When monoclinic carbon tetrabromide [C2/c] is calculated with r²SCAN+D3(BJ), the shortest distance from C to its first shell of neighbours is 1.938 Å and the longest distance from C to its first shell of neighbours is 1.951 Å.

When cubic InAgIrMg [F-43m] is calculated with MS-PBEl, the density of states within about 0.4 eV of the Fermi level is 0.391 states/eV per atom.

When cubic Zn4NbTi [F-43m] is calculated with r²SCAN, the volume is 14.7 Å³ per atom.

When rhombohedral InCo2Fe2 [R-3m] is calculated with PET-OMat-S (machine-learned potential), the formation energy is 0.08 eV per atom.

When orthorhombic Ni4Pt3Co [Imm2] is calculated with HSE06, the net magnetic moment is 0.86 μB per atom.

When carbon dioxide phase III (at 4 GPa) is calculated with r²SCAN+rVV10, the hole mass (harmonic mean over directions) is 2.069 m_e.

We ran r²SCAN-L on tetragonal Pd12V2AlTi [I4/mmm] (remark: doubtful: the average over energy may be far from the value at the Fermi level itself, and can even change the other way) and found that its spin polarisation near the Fermi level is 42.24 %.

When monoclinic C2MgN2Se2 [P2_1/c] is calculated with rVV10, the hole mass (harmonic mean over directions) is 0.937 m_e.

We ran PET-OMat-S (machine-learned potential) on tetragonal VCa2O4 [I4/mmm] and found that its volume is 12.6 Å³ per atom.

We ran PBEsol on monoclinic Ge6S3Se2Te [Cm] (+1.2% biaxial strain in the (001) plane) and found that its longest distance from S to its first shell of neighbours is 3.092 Å and its strain normal to the (001) plane is -0.829 %.

We ran MS0 on Fe2Pt3Al [Cmmm] (spins alternating (100) planes) and found that its net magnetic moment is 0.00 μB per atom.

We ran HSE06 on cubic Ga3Li [Pm-3m] and found that its volume is 16.3 Å³ per atom.

When RbCrI3 [C2/m] is calculated with PBEsol, the volume is 36.1 Å³ per atom. In the lab, RbCrI3 (C2) shows a volume of 37.65 Å³/atom (diffraction).

We ran MACE-MPA-0 (machine-learned potential) on tetragonal CuAlCo5 [I4mm] (+1.6% biaxial strain in the (001) plane) and found that its energy relative to the unstrained cell is 0.796 meV/atom and its mean in-plane stress, positive in tension is 0.558 GPa.

When hexagonal TlLaSeTe [P-6m2] is calculated with PET-OMat-S (machine-learned potential), the elastic constant C44 is 14.66 GPa, the Poisson's ratio (Hill average) is 0.290, the longitudinal speed of sound in a polycrystal is 2.809 km/s, the transverse speed of sound in a polycrystal is 1.528 km/s and the elastic Debye temperature is 154.2 K.

When hexagonal ReUB3 [P6_3/mmc] (+1.6% uniaxial strain along [11-20]) is calculated with r²SCAN, the volume is 11.4 Å³ per atom. Experiment gives unstrained ReUB3 (P63/mmc) a volume of 11.40 Å³/atom (diffraction).

When hexagonal KCdCO3H [P-6m2] is calculated with r²SCAN, the volume is 13.4 Å³ per atom.

When tetragonal BiZnCaSb [I4/mmm] is calculated with PET-OMat-S (machine-learned potential), the lowest optical phonon at the zone centre (negative if imaginary) is 15.28 cm⁻¹.

When Ni4AgSn2Sb [I4/mmm] is calculated with PBEsol, the volume is 16.8 Å³ per atom.

We ran AK13 on tetragonal VTaCu6Te8 [P-4m2] and found that its calculated band gap is 0.97 eV.

When monoclinic Pd4Pt3Co [C2/m] is calculated with PBEsol+DMFT, the calculated band gap is 0.00 eV.

When Heusler AlFe2V (+0.5% biaxial strain in the (001) plane) is calculated with LDA, the density of states within about 0.2 eV of the Fermi level is 0.119 states/eV per atom, the energy relative to the unstrained cell is 0.888 meV/atom and the mean in-plane stress, positive in tension is 2.593 GPa.

When orthorhombic tungsten diarsenide [Cmc2_1] is calculated with PET-MAD-S 1.6 (machine-learned potential), the formation energy is -0.03 eV per atom.

When orthorhombic ZnMgS2 [Pmc2_1] is calculated with TASK, the hole mass (harmonic mean over directions) is 0.724 m_e.